CoHf3 (space group Cmcm, no. 63), V_Hf^× (15-fold site), Co-rich limit, 24-atom supercell by SOGGA (remark: doubtful: it includes the strain energy of another functional's geometry) → formation energy 3.1 eV
Cd3MgSTe3 (space group P3m1, no. 156) by HSE06 → mean electron effective mass 0.14 electron masses
ZnPtRhTi(100) slab (space group I-4m2, no. 119), 10.0 Å thick film by AM05 → density of states within about 0.2 eV of the Fermi level 0.765 states/eV per atom
Ta2SrO6, film, in (010) orientation,, ~8 Å thick, indexed on the ordered crystal's axes by PBEsol → lattice constant a 7.534 Å, lattice constant b 9.974 Å, mean distance to the nearest neighbour 1.923 Å, height between the outermost atoms 6.236 Å
LaNiRhSn2 (space group P4/nmm), neutral Ni vacancy, 30-atom cell by HSE06 → density of states within about 0.4 eV of the Fermi level 0.410 states/eV per atom
ScHfZn2 (space group P4/mmm) by optB88-vdW (remark: doubtful: it includes the strain energy of another functional's geometry) → formation energy -0.3 eV per atom
GaZnCuIr(100) slab (space group I-4m2, no. 119), 5.7 Å thick film by PBEsol (remark: doubtful) → density of states within about 0.2 eV of the Fermi level 0.432 states/eV per atom
Ga5Cu6Hf3 (space group C2/m, no. 12), V_Hf^× (17-fold site), 28 atoms per supercell by BLYP → density of states within about 0.4 eV of the Fermi level 0.457 states/eV per atom
1T-PtTe2, Ca_Pt, 1-in-18 replacement by HSE06 → density of states within about 0.4 eV of the Fermi level 0.223 states/eV per atom
Ta4WCrZr2C8 (space group P-1, no. 2) by r2SCAN → volume 11 Å³ per atom
triclinic TaBiO4, Nb_Bi (site 1 of 2), 1-in-4 replacement by HSE06 → substitution energy -1.6 eV
Cu2SiTe3(100) slab (space group Imm2, no. 44), 4.2 Å thick film by r²SCAN+SOC (remark: doubtful: it includes the strain energy of another functional's geometry) → surface energy 0.3 J/m²
CdMg3Se4 (space group P-43m, no. 215), As_Se, 1-in-16 replacement by r²SCAN-L (remark: doubtful: it includes the strain energy of another functional's geometry) → substitution energy 2.9 eV
In2PSb (space group P3m1, no. 156) by PBEsol → lattice constant a 4.369 Å, lattice constant c 21.64 Å
Zn2GeO4 (space group I41/amd), Sn substituting for Ge, 1 in 4 by HSE06 (remark: doubtful: it includes the strain energy of another functional's geometry) → substitution energy 0.9 eV
MgAg2Cu (space group I4/mmm), (100) surface, 8.0 Å film by PBEsol → density of states within about 0.2 eV of the Fermi level 0.344 states/eV per atom
Hf2Ta3, (001) film, about 9 Å thick ({433} on the underlying cubic axes) by HSE06 → calculated band gap 0.0 eV
K2HgCl4 (space group C2/m) by MACE-MPA-0+D3(BJ) (machine-learned potential) → formation energy -1.6 eV per atom
RuBa2LiO6 (space group Fm-3m, no. 225) by SevenNet-0 (machine-learned potential) → bulk modulus 86 GPa
Ga2AuBa (space group R-3m, no. 166) by HSE06 → density of states within about 0.2 eV of the Fermi level 0.537 states/eV per atom, mean Fermi velocity 5.708 10⁵ m/s
Cd4MgS3TeSe (space group Cm) by HSE06 → mean distance from Te to its 4 nearest neighbours 2.778 Å, mean distance from Se to its 4 nearest neighbours 2.637 Å
W3NbS6Se2 (space group Imm2, no. 44), Sb_Se, 1-in-4 replacement by HSE06+D3(BJ) → substitution energy 2.3 eV
Ga5AlN4P2 (space group R3), Fe substituting for Ga (next to 4 N), 1 in 10 by PBEsol → net spin moment of the cell 5 μB, largest spin moment on one atom 3.639 μB
L21 GaCo2Hf, Hf_Ga^×, 32 atoms per supercell by r2SCAN → density of states within about 0.4 eV of the Fermi level 0.381 states/eV per atom, spin polarisation near the Fermi level 57.85 %, net spin moment of the cell 9.002 μB, largest spin moment on one atom 0.838 μB
Cd3Mg3S4Te2 (space group Pm, no. 6), Cd_Mg^× (site 1 of 3), 48 atoms per supercell by HSE06 → mean outward shift of the defect site's first shell of neighbours 0.076 Å, largest shift of a host atom 0.091 Å
Al3Zn6Au2AgLa12 (space group C2, no. 5) by PBEsol → formation energy -0.4 eV per atom
SrAgSi (space group I-4m2), neutral Si-on-Ag antisite, 30-atom cell, from the pure elements by HSE06 (remark: doubtful: it includes the strain energy of another functional's geometry) → formation energy -0.8 eV
Cr(311) slab (space group Im-3m, no. 229), 6.4 Å thick film by HSE06 → calculated band gap 0.0 eV [experimental value: bulk Cr (Im-3m): band gap 0 eV (a metal, no gap)]
Y3Bi2S (space group P-3m1) by HSE06 → density of states within about 0.4 eV of the Fermi level 0.263 states/eV per atom
Ta2ZrMgO8 (space group P2, no. 3) by HSE06 → lattice constant a 4.797 Å, lattice constant b 5.700 Å, lattice constant c 5.093 Å
VP4 (space group C2/c, no. 15) by PBEsol+DMFT → largest lasting moment of a d shell in the paramagnet 0.620 μB, largest instantaneous moment of a d shell 1.966 μB, mass enhancement of the quasiparticles 1.636
Ga5AgMg4(101) slab (space group P4/mmm, no. 123), 8.9 Å thick film by r2SCAN → mean distance to the nearest neighbour 2.744 Å, distance between the film's outermost nuclei 8.091 Å, shortest distance between two atoms 2.592 Å